First-principles data

trigonal In₃Pd₂ (P3̄m1) (uniaxial ε_[112̄0] = +2%, ε⊥ = 0) was studied in PET-OMat-S (machine-learned potential), where its frequency of the lowest Γ-point optical mode (negative values denote imaginary frequencies) equals 73.69 cm^-1.
monoclinic InTlNa₂I₄ (P2/m) was studied in mTASK, where its harmonic average of the effective mass of holes over crystal directions equals 0.764 m₀.
rhombohedral ordered Sn₀.₄Si₀.₄Ge₀.₂ (R3m) was studied in HSE06 hybrid DFT, where its alloy formation enthalpy from the R3m parent compounds Sn₂Si₃ and Sn₂Ge₃ equals 12.16 meV atom⁻¹.
Within DFT (PBEsol), tetragonal SnAg₂Au₂Sb (I4mm) (remark: without LO-TO splitting) is found to have a maximum zone-center phonon frequency (no LO-TO splitting) of 145 cm^-1.
Within DFT-LDA, L10 ZnPt (P4/mmm) is found to have a mean atomic volume of 13.5 Å³/atom. When it is measured, the volume is 14.40 Å³/atom (diffraction).
triclinic InScK₂I₄Br₂ (P1̄) was studied in DFT (PBEsol), where its mean atomic volume equals 39.0 Å³/atom.
Within SOGGA, tetragonal Sn₄PdPt (P4/mmm) (remark: without LO-TO splitting) is found to have a maximum zone-center phonon frequency (no LO-TO splitting) of 175 cm^-1.
CdInAsS (R3m) (-0.75% uniaxial strain along [0001]) was studied in DFT (PBEsol), where its E(ε) − E(0) equals 0.495 meV atom⁻¹ and its uniaxial tensile stress (negative in compression) equals -0.587 GPa.
orthorhombic ordered ZnSe₀.₂Te₀.₈ (Imm2) was studied in Stillinger-Weber (force field), where its mean atomic volume equals 27.2 Å³/atom.
Within vdW-DF-C09, monoclinic Lu₄N₂S₂Se (C2/m) is found to have a calculated Eg of 1.40 eV.
Within DD-RSH-CAM, monoclinic NbTaZr₂O₈F₂ (P2) (+1.5% isotropic strain within the (001) plane) is found to have a calculated smallest valence-to-conduction band gap at the same k-point of 6.302 eV.
tetragonal PtPd₃ (I4/mmm) was studied in r2SCAN+SOC, where its electronic DOS in a window of about ±0.2 eV centered on the Fermi energy equals 1.753 states/eV per atom and its average Fermi velocity equals 2.465 10⁵ m/s.
Within r2SCAN meta-GGA, hexagonal ordered Cs₀.₅Rb₀.₅Br (P6̄m2) (superlattice period 3 + 3) is found to have a mean atomic volume of 44.9 Å³/atom.
tetragonal ZnV₃ (P4/mmm) was studied in BEEF-vdW, where its formation energy per atom equals 0.01 eV atom⁻¹.
monoclinic Ni₅Co (P2/m) was studied in DFT (PBEsol), where its electronic DOS in a window of about ±0.4 eV centered on the Fermi energy equals 1.339 states/eV per atom, its spin polarisation in the vicinity of the Fermi level equals -70.01 %, its Γ-point frequency of the computational cell's topmost phonon branch equals 308.8 cm^-1 and its maximum local spin moment equals 1.767 μB.
Within rVV10, hexagonal TaWS₂Se₂ (P6̄m2) is found to have a compression modulus of 53 GPa.
Within HSE06 hybrid DFT, monoclinic AlGaIn₃As₅ (Cm) is found to have a calculated smallest valence-to-conduction band gap at the same k-point of 0.887 eV and a harmonic average of the effective mass of holes over crystal directions of 0.128 m₀.
Within PET-MAD-S 1.6 (machine-learned potential), orthorhombic Zn₂MgS₂Te (Imm2) (remark: without LO-TO splitting) is found to have a maximum zone-center phonon frequency (no LO-TO splitting) of 350 cm^-1.
Within HSEsol, tetragonal AgTbTe₂ (P4̄2₁m) is found to have a mean atomic volume of 29.0 Å³/atom.
cubic strontium aluminum tantalate (Sr₂AlTaO₆) (Fm3̄m) (in the Ba₂AlTaO₆ lattice) was studied in DD-r2SCANH, where its calculated smallest valence-to-conduction band gap at the same k-point equals 6.146 eV.
Within PET-MAD-S 1.6 (machine-learned potential), trigonal IrLiS₂ (P3̄m1) is found to have an elastic constant C44 of 37.21 GPa, a Poisson's ratio (Voigt–Reuss–Hill average) of 0.258, a longitudinal sound speed in the polycrystalline material of 4.505 km s⁻¹, a polycrystalline shear wave velocity of 2.573 km s⁻¹ and a Debye temperature from elastic constants of 338.8 K.
Within HSE06 hybrid DFT, Co3PdMn4 (Im-3m) is found to have a calculated Eg of 0.00 eV.
Within r2SCAN meta-GGA, orthorhombic germanium(IV) oxide (GeO₂) (Pna2₁) (uniaxial strain ε = +0.5% along [100]) is found to have a lattice parameter a of 5.172 angstrom, a unit-cell parameter b of 7.106 angstrom, a c of 5.050 angstrom, a mass per unit volume of 3.744 g/cm^3 and a mean transverse normal strain of -0.091 %. In experiments on unstrained GeO2 (amorphous), the density is 3600 kg/m³.
rhombohedral BeCs₄As₂ (R3̄m) was studied in HSE06 hybrid DFT, where its calculated smallest valence-to-conduction band gap at the same k-point equals 1.753 eV, its harmonic average of the effective mass of holes over crystal directions equals 1.241 m₀, its GH equals 6.03 GPa, its aggregate Young's modulus Y (VRH) equals 15.70 GPa, its elastic constant C11 equals 22.33 GPa and its elastic constant C12 equals 10.62 GPa.
rhombohedral GaAu₂Ba (R3̄m) was studied in SevenNet-l3i5 (machine-learned potential) (remark: without LO-TO splitting), where its maximum zone-center phonon frequency (no LO-TO splitting) equals 118 cm^-1.
Within r2SCAN meta-GGA, B2 MnPd (Pm-3m) (-2% biaxial strain in the (110) plane) (remark: not the ground state) is found to have a mass per unit volume of 9.063 g/cm^3, a mean NN distance of 2.640 angstrom, a distance from palladium to the closest atom in its first coordination shell of 2.640 angstrom, a longest center-to-vertex distance in the Pd coordination polyhedron of 2.717 angstrom and a perpendicular strain ε⊥ along the (110) normal of 2.275 %.
CaMg2CdO4 (Cmmm) (+3% biaxial strain in the (001) plane) was studied in DFT (PBEsol), where its E(ε) − E(0) equals 16.96 meV atom⁻¹ and its average of the two in-plane principal stresses (tension taken as positive) equals 7.539 GPa.
BaPbBO3Br (P3) (+1.2% biaxial strain in the (0001) plane) was studied in MACE-MPA-0 (machine-learned potential), where its mean atomic volume equals 25.3 Å³/atom.
Within r2SCAN+D3(BJ), triclinic ZnK₃F₆ (P1̄) (-1.5% isotropic strain within the (001) plane) is found to have a mean atomic volume of 15.8 Å³/atom.
trigonal yttrium oxyselenide (Y₂O₂Se) (P3̄m1) (+1.2% isotropic strain within the (0001) plane) was studied in DD-RSH-CAM, where its calculated smallest valence-to-conduction band gap at the same k-point equals 3.946 eV.
PtGe2 (Fm-3m) was studied in SCAN, where its mean atomic volume equals 17.5 Å³/atom. In experiments on PtGe2 (Pnnm), the volume is 17.39 Å³/atom (diffraction).
monoclinic AgGeTaO₅ (C2/c) was studied in v2-sregTM, where its calculated Eg equals 2.35 eV.